First-principles data

| Crystal | Symmetry | System | Functional | Calculated energy band gap [eV] | measured |
|---|---|---|---|---|---|
| B6N5P | R3 | -2.4% isotropic strain within the (0001) plane | GW (G0W0@PBEsol) | 4.53 | - |
| hexagonal Cr2N | - | +1.5% biaxial (0001) strain at constant perpendicular cell length | r²SCAN+rVV10 | 0.00 | unstrained Cr2N (P-31m): band gap = 0 eV (metallic, no gap) |
| K3Cd2Cl7 | I4/mmm | on the lattice of K3Mn2Cl7 | HSE06 | 3.94 | - |
| AlRuBi2O6 | P4/mmm | at 8 GPa | r2SCAN | 0.00 | - |
| Cs2Pb2Cl3Br3 | Cm | -0.8% biaxial strain in the (100) plane | LDA | 1.39 | unstrained CsPbBr1.5Cl1.5 (alloy, Pnma): band gap = 2.6 eV (diffuse reflectance) |
| ZrCdCSe | P3m1 | -1% [0001] uniaxial strain | HSE06 | 1.57 | - |
| Hf2HF | P-4m2 | at 6 GPa | PBEsol+SOC | 0.00 | - |
| Zn2AsBr | R3m | - | AM05 | 0.00 | - |